Calculated properties

At the MS2 level, CdSiP₂ chalcopyrite shows a volume of 21.0 Å³/atom.

Experimentally, ThS (Fm-3m) has a volume of 22.80 Å³/atom (diffraction). At the MACE-MPA-0 (a learned potential that was trained on PBE), at its own relaxed structure and not DFT's level, ThS (space group No. 225) shows a volume of 23.4 Å³/atom.

In experiments on BaY2CuO5 (Pnma), the volume is 13.67 Å³/atom (diffraction). At the HSE06+D3 level, BaY₂CuO₅ (space group No. 62) shows a volume of 13.2 Å³/atom.

Experimentally, Cs2NaBiCl6 (Fm-3m) has a volume of 31.87 Å³/atom (298 K, diffraction). According to vdW-DF3-opt2, Cs₂NaBiCl₆ (space group No. 225) has a volume of 31.3 Å³/atom.

When RbSb (P212121) is measured, the volume is 42.17 Å³/atom (diffraction). According to r2SCAN+rVV10, RbSb (space group No. 19) has a volume of 41.9 Å³/atom.

Experiment gives Ag8SiS6 (Pna21) a volume of 19.59 Å³/atom (diffraction). According to r2SCAN meta-GGA, Ag8SiS6 (space group Pna21) (remark: it relaxed far from the starting structure) has a volume of 19.8 Å³/atom.

Experiment gives CsH (Fm-3m) a volume of 32.40 Å³/atom (diffraction). According to r2SCAN0, rocksalt CsH has a volume of 32.4 Å³/atom.

According to r2SCANh, LaAu₂Ge₂ (space group No. 139) has a volume of 20.9 Å³/atom.

In the lab, LiBr (Fm-3m) shows a volume of 20.81 Å³/atom (diffraction). According to revPBE, rocksalt LiBr has a volume of 22.1 Å³/atom.

As measured, Sb (R-3m) has a volume of 29.96 Å³/atom (4 K, diffraction). According to revPBE, rhombohedral Sb has a volume of 32.9 Å³/atom.

Measurements on Na3AlF6 (P21/c) find a volume of 11.75 Å³/atom (diffraction). According to vdW-DF-cx, Na₃AlF₆ (space group No. 14) has a volume of 12.1 Å³/atom.

When EuTiO3 (Pm-3m) is measured, the volume is 11.91 Å³/atom (diffraction). According to BLYP, cubic perovskite EuTiO₃ has a volume of 12.5 Å³/atom.